HSE06+D3 predicts that SO₂ in Aea2, no. 41 (1.5 GPa) has a volume of 16.5 Å³ per atom. In the lab, SO2 (Aea2) at ambient pressure shows a volume of 18.45 Å³/atom (143 K, diffraction). SevenNet-0 (machine-learned potential) gives Y₃Pd₂Mg in P4/mmm, no. 123 a formation energy of -0.63 eV per atom. r2SCAN meta-GGA predicts that PtPdGe₂ in Pmn2₁, no. 31 has a lattice constant a of 3.654 Å, a lattice constant b of 5.762 Å, a lattice constant c of 6.189 Å, a density of 11.39 g/cm³, a mean distance to the nearest neighbour of 2.486 Å and a shortest distance from Pt to its first shell of neighbours of 2.494 Å. r2SCAN meta-GGA predicts that Ti2CoNiSi2 in R3m (+2% biaxial strain in the (0001) plane) has a volume of 14.8 Å³ per atom. HSE06 hybrid DFT predicts that AgCd₂AlSe₄ in Cm, no. 8 has a density of 5.197 g/cm³, a mean distance to the nearest neighbour of 2.501 Å, a lattice constant a of 15.46 Å, a lattice constant b of 4.183 Å, a lattice constant c of 7.439 Å and a β of the conventional cell of 116.2 °. DFT-LDA predicts that SrCaFeH₆ in F4̄3m, no. 216 has an electron effective mass of 1.00 electron masses. GGA-PBEsol predicts that CaSnF6 in Fm-3m has a formation energy of -3.08 eV per atom. r2SCAN+D3(BJ) predicts that Ti₃S₄Te₂ in C2/m, no. 12 has a formation energy of -1.32 eV per atom.